First-principles data

- orthorhombic Sn2SrBaSe6 (space group Amm2): DFT-HSE06 calculated VBM–CBM gap 0.00 eV
- LiSeO3F (space group C2/m): DFT-PBEsol calculated VBM–CBM gap 3.78 eV
- rhombohedral TeO3 (space group R-3c), +1.6% biaxial strain in the (10-10) plane: DFT-HSE06 calculated VBM–CBM gap 2.66 eV [measured: unstrained TeO3 (VF3-type rhombohedral (phase I, beta-TeO3), R-3c): band gap = 3.25 eV (powder)]
- trigonal CuLaS2 (space group P3m1), +0.75% shear strain between [0001] and [1-100]: DFT-HSE06 calculated VBM–CBM gap 2.70 eV
- W2Zr2S7Se (space group P3m1), on the lattice of W2Mo2S7Se: r2SCAN+D3(BJ) calculated VBM–CBM gap 0.00 eV
- hexagonal delafossite CuScO2, +2% uniaxial strain along [0001]: DFT (LDA) calculated VBM–CBM gap 2.25 eV [measured: unstrained CuScO2 (phase not stated): optical gap = 3.3 eV]
- MgSnSeO6 (space group P312): DFT-HSE06 calculated VBM–CBM gap 3.73 eV
- tetragonal Pd2YbSi2 (space group I4/mmm), on the lattice of YbNi2Si2: DFT-r2SCAN calculated VBM–CBM gap 0.00 eV [measured: unstrained Pd2YbSi2 (ThCr2Si2 type, I4/mmm): band gap = 0 eV (a metal, no gap)]
- tetragonal Ag5Ti (space group P4/mmm), on the lattice of ZrAg5: DFT-HSE06 calculated VBM–CBM gap 0.00 eV
- rhombohedral SbInF6 (space group R-3): evGW0@PBEsol calculated VBM–CBM gap 5.65 eV
- triclinic GaCl2I (space group P-1), at 0.5 GPa: DFT (LDA) calculated VBM–CBM gap 3.00 eV
- trigonal SrBaSeSO8 (space group P3m1): mTASK calculated VBM–CBM gap 6.53 eV
- tetragonal In2GeTe (space group I-42d), +1.6% biaxial strain in the (001) plane, other dimensions held: HISS calculated VBM–CBM gap 0.62 eV
- orthorhombic Mg2C3 (space group Pnnm): DSH calculated VBM–CBM gap 2.97 eV
- Al6PAs5 (space group P3m1), on the lattice of Ga6PAs5: DFT-HSE06 calculated VBM–CBM gap 2.35 eV
- tetragonal BeGeSb2 (space group I-42d): HSEsol calculated VBM–CBM gap 0.48 eV
- orthorhombic VMgO3 (space group Cmcm), -3% uniaxial strain along [001]: DFT-HSE06 calculated VBM–CBM gap 4.13 eV
- orthorhombic ZnAl2Mo3V6 (space group Immm): DFT-HSE06 calculated VBM–CBM gap 0.00 eV
- trigonal TaHf2S2Se4 (space group P3m1): rSCAN calculated VBM–CBM gap 0.00 eV
- monoclinic SnMg2O4 (space group C2/m): r2SCAN+D3(BJ) calculated VBM–CBM gap 3.38 eV
- tetragonal AlInP2 (space group P-4m2): ωB97X calculated VBM–CBM gap 6.64 eV [measured: Al0.5In0.5P (alloy, F-43m): smallest direct gap = 2.69 eV (film, 5 K)]
- orthorhombic AlCuMo (space group Imma): DFT-HSE06 calculated VBM–CBM gap 0.00 eV
- ZrTaSnTe6 (space group P3m1): rev-vdW-DF2 calculated VBM–CBM gap 0.00 eV
- rhombohedral SrBaNF (space group R3m): DFT-PBEsol calculated VBM–CBM gap 1.86 eV